According to HSE06+BSE, Y2S3 (C2/m) has a refractive index at 589 nm with excitons of 2.687. In experiments on Y2S3 (P21/m), the refractive index is 2.61 (at 589 nm, only one index listed).
At the DFT (PBEsol) level, GaAl5N6 (P3m1) shows a volume of 11 Å³/atom.
At the DFT (PBEsol) level, R-phase BiFeO3 (+2% biaxial strain in the (10-10) plane) (remark: without LO-TO splitting) shows a top optical phonon of 557 cm-1. As measured, unstrained BiFeO3 (R3c) has a highest zone-centre phonon of 598.84 cm⁻¹ (E mode, highest Raman-active mode).
According to DFT-LDA, WNi3In2 (P4/mmm) has a density of states within about 0.2 eV of the Fermi level of 0.695 states/eV per atom.
At the HSE06 hybrid DFT level, anti-ThCr2Si2-type Gd2BiO2 shows a volume of 21 Å³/atom.
At the MN12-L level, La2SeS3 (Imm2) shows a hole mass (harmonic mean over directions) of 0.737 m_e.
According to revTPSS, tetragonal HfO2 (+1.2% biaxial strain in the (100) plane) has a calculated band gap of 4.6 eV. In the lab, HfO2 (phase not stated) shows a band gap of 5.6 eV (approximate, gate dielectric).
According to HSE06 hybrid DFT, AuZn2Al6 (P-62m) has an energy of formation of -0.1 eV/atom.
At the PET-OMat-S (machine-learned potential) level, In5N2AsSb2 (R3m) shows a lowest optical phonon at the zone centre (negative if imaginary) of 18.96 cm⁻¹.
At the HSE06 hybrid DFT level, ordered Ta1.5Nb0.5W3Ni (Immm) shows a lowest optical phonon at the zone centre (negative if imaginary) of 109.8 cm⁻¹.
According to N12, Cu3AuInSn (P3m1) has a density of states within about 0.2 eV of the Fermi level of 0.323 states/eV per atom.
At the DFT (PBEsol) level, monoclinic HfMo2O8 (C2/c) (-3% uniaxial strain along [100]) shows a lowest optical phonon at the zone centre (negative if imaginary) of 69.88 cm⁻¹.
According to HSE06 hybrid DFT, hexagonal ZrO has a volume of 13 Å³/atom. As measured, ZrO (Fm-3m) has a volume of 12.33 Å³/atom (diffraction).
At the HISS level, In3Al4P7 (R3m) (+2.4% uniaxial strain along [1-100]) shows a calculated smallest direct gap of 2.857 eV.
At the DFT (PBEsol) level, hexagonal ZnS shows a calculated band gap of 2.2 eV. Experiment gives ZnS (P63mc) a band gap of 3.91 eV (2H, 2 K, gap at Gamma).
According to HSE12s+SOC, SrCu2Te2 (I4/mmm) (+2.4% uniaxial strain along [100]) has a calculated band gap of 1.0 eV.